DFT results

* tetragonal Li₄PH [I4₁/a, No. 88]: DFT-LDA electron band mass 0.33 m0
* orthorhombic PdAuSn₈ [C222, No. 21], (001) in-plane biaxial strain of -1.5%: MACE-MPA-0 (machine-learned potential) E_strain 2.949 meV atom⁻¹, average of the two in-plane principal stresses (tension taken as positive) -1.268 GPa
* Ta2W2CN [P2/m], -0.75% uniaxial strain along [100]: MACE-MPA-0 (machine-learned potential) E_strain 0.703 meV atom⁻¹, longitudinal stress in uniaxial tension (+) or compression (−) -2.282 GPa
* orthorhombic Ga₅AlAs₆ [C222, No. 21]: r2SCAN+D3(BJ) computed energy band gap 0.86 eV
* tetragonal InAl₂Sb₃ [I4̄m2, No. 119]: DFT (PBEsol) atomic volume 31.0 Å^3/atom
* tetragonal ordered KBr₀.₅I₀.₅ [P4/mmm, No. 123]: DFT (PBE) atomic volume 37.0 Å^3/atom
* orthorhombic Cs₂VF₆ [Cmcm, No. 63]: PBE+U magnetization M 0.11 μ_B/atom
* SnSi4C5 [P3m1]: DFT (PBE) lowest optical-branch frequency at the BZ center (negative for an imaginary mode) 101.4 cm^-1, relative permittivity εr (electronic contribution, averaged over directions) 7.626
* PdPt3 [Pm-3m]: EAM (force field) (remark: without LO-TO splitting) ω_max(Γ) 182 cm^-1
* InP, [110], [001] shear strain component = +1.2%: Vashishta (force field) (remark: without LO-TO splitting) ω_max(Γ) 322 cm^-1; vs lab value: unstrained InP (zinc blende (B3), F-43m): highest zone-centre phonon 306.9 cm⁻¹ (confocal micro-Raman)
* Y3Al2InN6 [P31m]: DFT-LDA (remark: doubtful: it includes the strain energy of another functional's geometry) formation energy per atom -1.35 eV/atom
* tetragonal ordered Sn₀.₁Si₀.₄Ge₀.₅ [I4̄m2, No. 119], (001) in-plane biaxial strain of -3.6%: r2SCAN meta-GGA lowest optical-branch frequency at the BZ center (negative for an imaginary mode) 54.23 cm^-1
* CaCo2O4 [Cmcm]: DFT-LDA a 2.896 Å, cell parameter along the b axis 9.329 Å, unit-cell parameter c 9.346 Å, crystallographic density Dx 5.837 g/cm³, mean nearest-neighbour distance 1.921 Å, shortest Co–X distance (X in the first shell) 1.835 Å
* rhombohedral Zr₂Fe₂AsI [R3m, No. 160]: r2SCAN meta-GGA electron band mass 0.57 m0
* Pb2HfZrO6 [P4mm], -1.6% biaxial strain in the (110) plane: r2SCAN meta-GGA E_strain 7.297 meV atom⁻¹, average of the two in-plane principal stresses (tension taken as positive) -5.118 GPa
* tetragonal Cs₂HgSe [P4/mmm, No. 123], ordered P4/mmm structure with 33% unlike-atom pairs: MACE-MPA-0 (machine-learned potential) energy relative to the Fm3̄m ordering 74.10 meV atom⁻¹
* orthorhombic ordered W₀.₇₅Mo₀.₂₅Te₂ [Pmm2, No. 25]: rev-vdW-DF2 a 3.536 Å, cell parameter along the b axis 14.10 Å, unit-cell parameter c 6.125 Å, crystallographic density Dx 9.073 g/cm³, mean nearest-neighbour distance 2.735 Å
* h-ScN [P63/mmc], started as wurtzite: DFT (PBE) lowest optical-branch frequency at the BZ center (negative for an imaginary mode) 226.7 cm^-1
* ZrSnSe4, sheet, -1.6% biaxial strain in its plane: DFT (PBEsol) work function 5.73 eV
* orthorhombic Fe₂MnPtNi₄ [Pmm2, No. 25]: DFT (PBEsol) (remark: not the ground state) electronic density of states near the Fermi level (within about 0.2 eV) 0.984 states/eV per atom, spin polarisation in the vicinity of the Fermi level -33.03 %, maximum site-projected spin moment 3.069 Bohr magnetons
* cubic FeCuMn₄O₈ [F4̄3m, No. 216]: DFT (PBEsol) electronic density of states near the Fermi level (within about 0.4 eV) 0.682 states/eV per atom, spin polarisation in the vicinity of the Fermi level -3.98 %, maximum site-projected spin moment 3.099 Bohr magnetons
* trigonal InGaAlP₃ [P3m1, No. 156]: GFN1-xTB (tight binding) (remark: without LO-TO splitting) ω_max(Γ) 389 cm^-1
* matlockite-type SrFBr [P4/nmm, No. 129]: DFT (PBEsol) (remark: without LO-TO splitting) ω_max(Γ) 288 cm^-1
* cubic KPdIn [F4̄3m, No. 216], P = 4.5 GPa: DFT (PBE) atomic volume 25.8 Å^3/atom
* hexagonal BaBi₂ [P6/mmm, No. 191]: PET-MAD-S 1.6 (machine-learned potential) formation energy per atom -0.72 eV/atom
* cubic CuAuNiGa [F4̄3m, No. 216]: DFT (PBE) crystallographic density Dx 11.66 g/cm³, mean nearest-neighbour distance 2.620 Å, a 6.050 Å, Au-site bond length averaged over the 8 nearest neighbours 2.620 Å
* ilmenite-type MnNiO₃, uniaxially strained by +3% along [11̄00]: PET-OMat-S (machine-learned potential) (remark: not the ground state) atomic volume 10.0 Å^3/atom
* orthorhombic NiCu₂Al₃ [Fmm2, No. 42]: DFT (PBEsol) atomic volume 14.0 Å^3/atom
* YTaO4 [P2/c]: DFT (PBE) computed lowest direct bandgap 4.469 eV; vs lab value: YTaO4 (C2/c): optical gap 5.0 eV (single crystal, absorption edge from Tauc plots of polarized transmittance)
* triclinic BaFe₂P₂O₈ [P1̄, No. 2], uniaxially strained by +0.8% along [010]: r2SCAN meta-GGA (remark: doubtful: the cell's symmetry or starting geometry may have kept it from a lower structure) a 4.857 Å, unit-cell parameter c 8.354 Å, crystallographic density Dx 4.552 g/cm³, mean nearest-neighbour distance 1.717 Å, shortest Ba–X distance (X in the first shell) 2.852 Å, maximum first-shell Ba–neighbour separation r_max 3.571 Å
* tetragonal LiAgO [P4/mmm, No. 123]: DFT (PBEsol) formation energy per atom -0.95 eV/atom
* rock-salt ZrC [Fm-3m]: r2SCAN meta-GGA crystallographic density Dx 6.550 g/cm³, mean nearest-neighbour distance 2.356 Å, a 4.713 Å, Zr-site bond length averaged over the 6 nearest neighbours 2.356 Å; vs lab value: density 6.73 g/cm³ (cubic, 293 K), a = 4.698 Å (face-centred cubic)